Simulation summary

| Compound | Space group | Case | Theory | Remark | Result | experiment |
|---|---|---|---|---|---|---|
| SrCaNb2N2O4 | I4mm | - | SevenNet-l3i5 (machine-learned potential) | - | highest Γ-point phonon frequency of the simulation cell 896.2 cm⁻¹ | - |
| NaMnSb | P4/nmm | -1% uniaxial deformation along [100] | GGA-PBEsol | - | highest Γ-point phonon frequency of the simulation cell 204.1 cm⁻¹; maximum spin magnetic moment on a single atom 3.882 μ_B; energy difference ΔE with respect to the unstrained lattice 0.390 meV atom⁻¹; longitudinal stress in uniaxial tension (+) or compression (−) -0.501 GPa | unstrained NaMnSb (P4/nmm): ordered moment = 4.08 μB (powder, for Mn, 24 K, neutron diffraction) |
| chalcopyrite silver aluminum sulfide | - | - | r2SCAN+D3(BJ)-ATM | - | highest Γ-point phonon frequency of the simulation cell 448.6 cm⁻¹ | - |
| LaBiFe2O6 | R32 | - | SevenNet-0 (machine-learned potential) | - | highest Γ-point phonon frequency of the simulation cell 576.6 cm⁻¹ | - |
| NbPt3 | Pm-3m | - | MACE-MPA-0 (machine-learned potential) | - | highest Γ-point phonon frequency of the simulation cell 167.9 cm⁻¹ | - |
| Y4O | Pm-3m | - | BEEF-vdW | - | highest Γ-point phonon frequency of the simulation cell 248.9 cm⁻¹; Poisson's ratio νH in the Hill approximation 0.347 | - |
| tantalum pentoxide (Ta2O5) | Pmmn | +1% uniaxial deformation along [001] | GGA-PBEsol | - | highest Γ-point phonon frequency of the simulation cell 989.5 cm⁻¹; energy difference ΔE with respect to the unstrained lattice 1.384 meV atom⁻¹; longitudinal stress in uniaxial tension (+) or compression (−) 3.101 GPa | - |
| Tl2PtBr4Cl2 | I4/mmm | - | r2SCAN meta-GGA | - | highest Γ-point phonon frequency of the simulation cell 323.6 cm⁻¹ | - |
| Si5GeS12 | C2 | - | r2SCAN meta-GGA | - | highest Γ-point phonon frequency of the simulation cell 599.5 cm⁻¹; enthalpy of mixing ΔH_mix from the Fdd2 end members GeS2 and SiS2 -1.647 meV atom⁻¹ | - |
| YSc2In3Se6 | C2/m | - | SOGGA | - | highest Γ-point phonon frequency of the simulation cell 256.3 cm⁻¹; enthalpy of mixing ΔH_mix from the R-3m end members ScInSe2 and YInSe2 4.484 meV atom⁻¹ | - |
| CoCd3O4 | Pmmm | - | PET-OMat-S (machine-learned potential) | - | highest Γ-point phonon frequency of the simulation cell 478.4 cm⁻¹ | - |
| Ga2Al2As2PSb | P2 | - | HSE06 hybrid DFT | - | highest Γ-point phonon frequency of the simulation cell 394.9 cm⁻¹; enthalpy of mixing ΔH_mix from the Cmm2 end members Ga2Al2As3Sb and Ga2Al2P3Sb 2.962 meV atom⁻¹ | - |
| Sb2N4SeS3 | Cm | - | rVV10 | doubtful: the differences between the cells may be largely numerical noise or rounding | highest Γ-point phonon frequency of the simulation cell 2306 cm⁻¹ | - |
| HgBiSbF8 | Cm | - | PET-MAD-S 1.6 (machine-learned potential) | - | highest Γ-point phonon frequency of the simulation cell 552.5 cm⁻¹ | - |
| wurtzite magnesium sulfide | P6_3mc | - | DFT-LDA | - | highest Γ-point phonon frequency of the simulation cell 354.9 cm⁻¹ | - |
| RhPI2 | P3m1 | - | DFT-LDA | - | highest Γ-point phonon frequency of the simulation cell 441.5 cm⁻¹ | - |